Computed values

aluminium sulfide in #9 / r²SCAN+D3(BJ)-ATM (remark: doubtful: it includes the strain energy of another functional's geometry) / enthalpy of formation -1.31 eV atom⁻¹; vs measured: Al2S3 (P61): formation enthalpy -172.9 kcal/mol (298 K, combustion microbomb calorimetry)
AgZnAlTe3 in Cm / PET-OMat-S+D3(BJ) (machine-learned potential) / compression modulus 48 GPa
Ca4 S3 Se1 in #123, at 0.5 GPa / PBE0-1/3 / mean atomic volume 23.7 Å³/atom
Ca2PbSb2 in Immm / HSE06 / lowest zone-center optical phonon frequency (negative if imaginary) 59.22 cm-1
Ba1 O7 Sr1 V2 in #5 / vdW-DF2 (remark: doubtful: the cell and its end members may not have kept one structure) / formation energy referenced to the C2/m phases of Sr$_{2}$V$_{2}$O$_{7}$ and Ba$_{2}$V$_{2}$O$_{7}$ -1.362 meV/atom
Al1 As4 Ga2 In1 in #38 / PET-MAD-S 1.6 (machine-learned potential) / mean atomic volume 24.2 Å³/atom
BiAsTe2S in P2/m / LDA / lowest zone-center optical phonon frequency (negative if imaginary) 40.88 cm-1
Mo1 Pt2 W1 in #123 / r²SCAN / intrinsic resistivity at 300 K 26.2 uOhm cm
TlSnI3 in R-3 / r²SCAN0 / theoretical energy band gap 3.29 eV
Cs1 Na1 Se1 in #187 / PET-OMAD-S (machine-learned potential) / enthalpy of formation -1.03 eV atom⁻¹
ZrMoSe4 in P-6m2, on the lattice of TiMoSe4 / rVV10 (remark: without LO-TO splitting) / highest-frequency Γ mode without LO–TO splitting 314 cm-1
K1 La1 O2 in #160 / PBEsol (remark: without LO-TO splitting) / highest-frequency Γ mode without LO–TO splitting 414 cm-1
Cu1 Mg1 Pd1 Si1 in #216 / GAM / compression modulus 144 GPa
InAl3Sb2As2 in Cm, +1.6% biaxial strain in the (010) plane / PBEsol / total energy per atom referenced to zero strain 4.808 meV/atom / average in-plane stress (σ$_{xx}$ + σ$_{yy}$)/2 (tensile > 0) 1.770 GPa
C1 Gd2 N2 O2 in #164 / PBEsol / magnetization M 2.00 Bohr magnetons per atom
B2 Mo2 Pt1 in #71 / r²SCAN / λ$_{ep}$ 0.510 / average distance an electron travels between collisions at room temperature 4.138 nm
Br6 Ni1 Pt1 in #148 / PET-OMat-S (machine-learned potential) (remark: not the ground state) / enthalpy of formation -0.37 eV atom⁻¹
Pb3SSeTe in I4mm / MACE-MPA-0 (machine-learned potential) / mean atomic volume 31.4 Å³/atom
Ag1 Mg1 Y2 in #123 / PET-MAD-S 1.6 (machine-learned potential) / c$_{44}$ 35.00 GPa / Poisson's ratio (Hill) 0.297 / polycrystalline longitudinal elastic wave velocity v$_{l}$ 4.026 km s⁻¹ / transverse elastic wave velocity in the polycrystal 2.164 km s⁻¹ / θ$_{D}$ from the mean sound velocity 243.6 K
Cl3 H4 N1 Sn1 in #146, at 4.5 GPa / MACE-MPA-0+D3(BJ) (machine-learned potential) / mean atomic volume 16.2 Å³/atom
B1 Ca1 N1 Pt1 in #129 / PET-OMAD-S (machine-learned potential) / mean atomic volume 13.3 Å³/atom
Zn3InGaS6 in R3m / optB88-vdW (remark: doubtful: it includes the strain energy of another functional's geometry) / enthalpy of formation -0.80 eV atom⁻¹
Co3 Rh2 in #139 / BEEF-vdW / DOS near E$_{F}$ (about ±0.4 eV) 1.353 states/eV per atom / spin polarization ratio near the Fermi energy -25.83 % / maximum spin magnetic moment on a single atom 1.699 Bohr magnetons
Nb4 S5 Se3 in #156 / HSE06+D3(BJ) (remark: without LO-TO splitting) / highest-frequency Γ mode without LO–TO splitting 413 cm-1
calcium orthogermanate in #40 / vdW-DF-cx / mean atomic volume 13.3 Å³/atom; vs measured: Ca2GeO4 (Pnma): volume 14.46 Å³/atom (295 K, diffraction)
Cu1 In1 Ni1 in #38 / r²SCAN / lowest zone-center optical phonon frequency (negative if imaginary) 48.94 cm-1
PdNi2Sn4 in R-3m, at 16 GPa / LDA / DOS near E$_{F}$ (about ±0.2 eV) 0.302 states/eV per atom
NaBrCl2 in R-3m / PBEsol / effective mass of electrons 0.83 m_0
Ruddlesden-Popper Ba2ZrO4 in I4/mmm, at 9 GPa / SOGGA / theoretical energy band gap 2.93 eV
Cd1 Se4 Zn3 in #38 / evGW@r²SCAN / theoretical energy band gap 2.58 eV; vs measured: Cd1 Se4 Zn3 (alloy, F-43m): band gap 2.46 eV (film, 15 K, photoluminescence)
Mg2CdZn2Te5 in R3m / vdW-DF-cx / reciprocal of the direction-averaged inverse hole effective mass 0.299 m_0
Ga1 La2 Ni1 in #123 / PBEsol / theoretical energy band gap 0.00 eV